{"formula": "As1 Ge5 Ir4 Sr1", "sg": "#23", "case": "without spin polarization", "xc": "r²SCAN", "volume [Å³/atom]": 18.2}
{"formula": "Mg3 Pd1", "sg": "#185", "xc": "r²SCAN", "volume [Å³/atom]": 19.1, "experiment": "volume = 19.39 Å³/atom (293 K, diffraction)"}
{"formula": "Ge1 Pr2 Rh3", "sg": "#166", "xc": "r²SCAN", "volume [Å³/atom]": 18.8}
{"formula": "Ca2 Fe7 O11", "sg": "#12", "xc": "r2SCAN+rVV10", "volume [Å³/atom]": 10.4}
{"formula": "Cd1 Cs1 F6 In1", "sg": "#62", "case": "without spin polarization", "xc": "r²SCAN", "volume [Å³/atom]": 18.0}
{"formula": "N2 Ni1 Zr4", "sg": "#63", "xc": "r²SCAN", "volume [Å³/atom]": 15.1}
{"formula": "CuB31N32", "sg": "Imm2", "xc": "r2SCAN+rVV10", "volume [Å³/atom]": 8.9}
{"formula": "Be8 Li1 Mg6 P32 Rh1 Si16", "sg": "#1", "case": "without spin polarization", "xc": "r²SCAN", "volume [Å³/atom]": 18.5}
{"formula": "Rb3SbS3", "sg": "P213", "xc": "r²SCAN", "volume [Å³/atom]": 34.6}
{"formula": "Cu2 Li5 Ni3 O10", "sg": "#2", "xc": "r²SCAN", "volume [Å³/atom]": 8.4}
{"formula": "cubic Mg3As2", "sg": "#206", "xc": "r2SCAN+rVV10", "volume [Å³/atom]": 23.4, "experiment": "volume = 23.43 Å³/atom (diffraction)"}
{"formula": "Au10 Ca1 Zn2", "sg": "#69", "xc": "r²SCAN", "volume [Å³/atom]": 18.4}
{"formula": "C2 Si1 Ta4", "sg": "#63", "xc": "PBEsol", "volume [Å³/atom]": 13.2}
{"formula": "Mg1 Te1", "sg": "#216", "xc": "r2SCAN+rVV10", "volume [Å³/atom]": 33.4, "experiment": "Mg1 Te1 (P63mc): volume = 32.42 Å³/atom (diffraction)"}
{"formula": "Hf3 La1 N5", "sg": "#63", "xc": "r2SCANh", "volume [Å³/atom]": 13.1}
{"formula": "Sr8PtSi2O14", "sg": "C2", "xc": "r²SCAN", "volume [Å³/atom]": 14.6}
{"formula": "B2 O6 Pb3", "sg": "#12", "xc": "r²SCAN", "volume [Å³/atom]": 15.3}
{"formula": "β-Mn-type Mo3Al2C", "xc": "r²SCAN", "volume [Å³/atom]": 13.4}
{"formula": "Nb2 Os1 Ti8", "sg": "#12", "xc": "r²SCAN", "volume [Å³/atom]": 16.9}
{"formula": "Ni1 Si2 Sm3", "sg": "#62", "xc": "r²SCAN", "volume [Å³/atom]": 23.3}
{"formula": "AlSe", "sg": "R-3m", "xc": "vdW-DF3-opt2", "volume [Å³/atom]": 25.0}
{"formula": "Cu4 Ga32 S1 Sc8", "sg": "#123", "case": "without spin polarization", "xc": "r²SCAN", "volume [Å³/atom]": 16.7}
{"formula": "Cu8 Ga7 O16 Y1", "sg": "#12", "xc": "r2SCANh", "volume [Å³/atom]": 11.3}
{"formula": "Mg2 O12 Zr5", "sg": "#2", "xc": "r²SCAN", "volume [Å³/atom]": 11.7}
{"formula": "Gd2 K1 Li1 Mo4 O16", "sg": "#15", "xc": "r²SCAN", "volume [Å³/atom]": 13.4}
{"formula": "Cu3Sn", "sg": "P63/mmc", "xc": "r2SCAN+rVV10", "volume [Å³/atom]": 13.8, "experiment": "Cu3Sn (Cmcm): volume = 14.28 Å³/atom (293 K, diffraction)"}
{"formula": "Mg2 O1 Se1", "sg": "#122", "xc": "r²SCAN", "volume [Å³/atom]": 17.6}
{"formula": "Cu2 S3 Se1 Si1 Zn1", "sg": "#1", "xc": "r²SCAN", "volume [Å³/atom]": 18.7}
{"formula": "Cu1 Lu1 O2", "sg": "#166", "xc": "r2SCAN+rVV10", "volume [Å³/atom]": 14.3}
{"formula": "Cs1 Cu1 Pt1 Se5", "sg": "#11", "xc": "r2SCAN+rVV10", "volume [Å³/atom]": 26.3}
{"formula": "Al1 As16 Be8 Sn7", "sg": "#82", "xc": "r2SCANh", "volume [Å³/atom]": 21.8}
{"formula": "Cr2 Nb1 O6", "sg": "#136", "xc": "r²SCAN", "volume [Å³/atom]": 10.3}